{"formula": "Sn2SSe2Te", "case": "sheet, on the lattice of Zr2SSe2Te", "xc": "PBE", "average nearest-neighbor distance [Å]": 2.691, "thickness t measured between outermost atomic centres [Å]": 3.534, "average distance from the Sn site to its 6 nearest neighbors [Å]": 2.744}
{"formula": "TlGaTe2", "sg": "R-3m", "xc": "PBEsol", "remark": "without LO-TO splitting", "highest-frequency Γ mode without LO–TO splitting [1/cm]": 159}
{"formula": "orthorhombic LaTiSi2", "sg": "Pmn21, no. 31", "case": "(001) in-plane biaxial strain of -0.5%", "xc": "PBE", "volume per atom [Å³/atom]": 19.7}
{"formula": "rhombohedral Al2Te3", "sg": "R3, no. 146", "xc": "MS2", "calculated direct gap Eg,dir [eV]": 1.230, "expt.": "Al2Te3 (hexagonal, P63mc): band gap 2.2 eV"}
{"formula": "rhombohedral TaNbCN", "sg": "R3m, no. 160", "case": "(10-10) in-plane biaxial strain of -2%", "xc": "PBE", "volume per atom [Å³/atom]": 10.8}
{"formula": "bcc In", "xc": "PBEsol", "volume per atom [Å³/atom]": 25.8, "expt.": "In (I4/mmm): volume 26.02 Å³/atom (diffraction)"}
{"formula": "trigonal TiO2", "sg": "P3221, no. 154", "xc": "Buckingham (force field)", "volume per atom [Å³/atom]": 21.4, "expt.": "TiO2 (P42/mnm): volume 10.38 Å³/atom (diffraction)"}
{"formula": "trigonal AuSbTe2", "sg": "P3m1, no. 156", "xc": "PBE", "density of states within about 0.2 eV of the Fermi energy [states/eV per atom]": 0.329}
{"formula": "Ni", "sg": "Fm-3m", "xc": "PBEsol", "density of states within about 0.2 eV of the Fermi energy [states/eV per atom]": 1.648, "average band velocity magnitude at EF [10⁵ m/s]": 2.857, "spin polarisation of the electronic states near the Fermi level [%]": -79.51, "maximum local spin moment [μ_B]": 0.628, "expt.": "ordered moment 0.6 μB (for Ni, reduced to saturation at 0 K)"}
{"formula": "tetragonal TiSnS4", "sg": "I-4, no. 82", "case": "uniaxial strain ∥ [001]: +3%", "xc": "LDA", "lattice constant a [Å]": 5.199, "c-axis lattice parameter [Å]": 10.49, "ρ [g/cm³]": 3.452, "average nearest-neighbor distance [Å]": 2.275, "shortest S nearest-neighbour distance [Å]": 2.249, "first-shell S bond distance (max.) [Å]": 2.406}
{"formula": "tetragonal ordered W0.5Mo1.5N", "sg": "P-4m2, no. 115", "case": "P-4m2 site ordering, fraction of unlike pairs = 50%", "xc": "rSCAN", "remark": "doubtful: it includes the strain energy of another functional's geometry", "ΔE vs. Pmm2 order [meV atom⁻¹]": -0.780}
{"formula": "hexagonal Cs3AuSe", "sg": "P63/mmc, no. 194", "xc": "r²SCAN", "formation energy per atom [eV atom⁻¹]": -0.72}
{"formula": "TaSnSe4", "case": "2D form, εxx = +3%, other strain components zero, x ∥ shortest lattice vector", "xc": "PBE", "density of states within about 0.2 eV of the Fermi energy [states/eV per atom]": 0.448, "energy difference ΔE with respect to the unstrained lattice [meV atom⁻¹]": 5.771, "σ2D (uniaxial, tensile positive) [N/m]": 1.386}
{"formula": "W2TiGeSi5", "sg": "I4mm", "case": "+3% biaxial strain in the (001) plane", "xc": "PBEsol", "lattice constant a [Å]": 3.302, "c-axis lattice parameter [Å]": 23.82, "ρ [g/cm³]": 8.037, "average nearest-neighbor distance [Å]": 2.613, "shortest Si nearest-neighbour distance [Å]": 2.584, "first-shell Si bond distance (max.) [Å]": 2.756}
{"formula": "AgBiPCl", "case": "2D form, +2% in-plane biaxial strain", "xc": "PBEsol", "softest optical mode frequency at q = 0 (negative if unstable) [1/cm]": 36.16}
{"formula": "monoclinic GaAl2N3", "sg": "Cm, no. 8", "case": "Cm site ordering, fraction of unlike pairs = 50%", "xc": "PBE0@PBE", "calculated direct gap Eg,dir [eV]": 5.145, "expt.": "GaAl2N3 (alloy, P63mc): band gap 4.87 eV (film, optical transmittance and reflectance)"}
{"formula": "tetragonal Pb2HfTiO6", "sg": "P4mm, no. 99", "case": "(100) in-plane biaxial strain of +1.5%", "xc": "r²SCANh", "calculated band gap Eg [eV]": 3.43}
{"formula": "trigonal CaCd2P2", "sg": "P-3m1, no. 164", "case": "(0001) in-plane biaxial strain of -1%", "xc": "PET-OMat-S (machine-learned potential)", "energy difference ΔE with respect to the unstrained lattice [meV atom⁻¹]": 1.864, "half-trace of the in-plane stress tensor (compression negative) [GPa]": -1.331}
{"formula": "ScIrSi3", "sg": "I4mm", "xc": "SCAN", "density of states within about 0.2 eV of the Fermi energy [states/eV per atom]": 0.278}
{"formula": "tetragonal Pb2SnHgTe4", "sg": "P4/mmm, no. 123", "xc": "PET-MAD-S 1.6 (machine-learned potential)", "formation energy per atom [eV atom⁻¹]": -0.33}
{"formula": "A15 Nb3Si", "sg": "Pm-3n", "xc": "PBE", "density of states within about 0.2 eV of the Fermi energy [states/eV per atom]": 1.346}
{"formula": "monoclinic Mg3MnO4", "sg": "C2/m, no. 12", "xc": "r²SCAN", "maximum local spin moment [μ_B]": 4.160}
{"formula": "monoclinic AlCl3", "sg": "C2/m, no. 12", "case": "(001) plane strained biaxially by -2.25%, remaining dimensions unchanged", "xc": "HSE06@PBE", "calculated direct gap Eg,dir [eV]": 6.643}
{"formula": "trigonal Hf2S2SeTe", "sg": "P3m1, no. 156", "case": "(0001) in-plane biaxial strain of +2.4%", "xc": "PBE+D3(BJ)", "lattice constant a [Å]": 3.690, "c-axis lattice parameter [Å]": 12.53, "ρ [g/cm³]": 7.056, "average nearest-neighbor distance [Å]": 2.651, "shortest S nearest-neighbour distance [Å]": 2.539, "first-shell S bond distance (max.) [Å]": 2.587}
{"formula": "Cs2AgBiBr6", "sg": "P4/mmm", "case": "+3% uniaxial strain along [100]", "xc": "HSE03", "calculated band gap Eg [eV]": 0.00, "expt.": "unstrained Cs2AgBiBr6 (elpasolite (double perovskite), Fm-3m): band gap 2.19 eV (powder, indirect)"}
{"formula": "tetragonal LiPt4PBi2", "sg": "P4/mmm, no. 123", "xc": "MACE-MPA-0 (machine-learned potential)", "softest optical mode frequency at q = 0 (negative if unstable) [1/cm]": -55.00}
{"formula": "zinc-blende GeC", "sg": "F-43m", "case": "+2% biaxial strain in the (001) plane", "xc": "LDA", "calculated direct gap Eg,dir [eV]": 3.058}
{"formula": "orthorhombic HfZr2SnO8", "sg": "C222, no. 21", "xc": "PBEsol", "volume per atom [Å³/atom]": 14.0}
{"formula": "tetragonal Mg3SSe2", "sg": "I-4m2, no. 119", "xc": "PET-OMat-S (machine-learned potential)", "remark": "without LO-TO splitting", "highest-frequency Γ mode without LO–TO splitting [1/cm]": 343}
{"formula": "rhombohedral AlCdInO4", "sg": "R3m, no. 160", "case": "at 7.5 GPa", "xc": "r²SCAN", "lattice constant a [Å]": 3.263, "c-axis lattice parameter [Å]": 26.72, "ρ [g/cm³]": 6.435, "average nearest-neighbor distance [Å]": 1.967}
{"formula": "trigonal InBN2", "sg": "P3m1, no. 156", "xc": "r²SCAN", "calculated direct gap Eg,dir [eV]": 1.093}
{"formula": "orthorhombic InVO4", "sg": "Cmcm, no. 63", "xc": "PBEsol", "remark": "without LO-TO splitting", "highest-frequency Γ mode without LO–TO splitting [1/cm]": 933, "expt.": "highest zone-centre phonon 918 cm⁻¹ (Raman)"}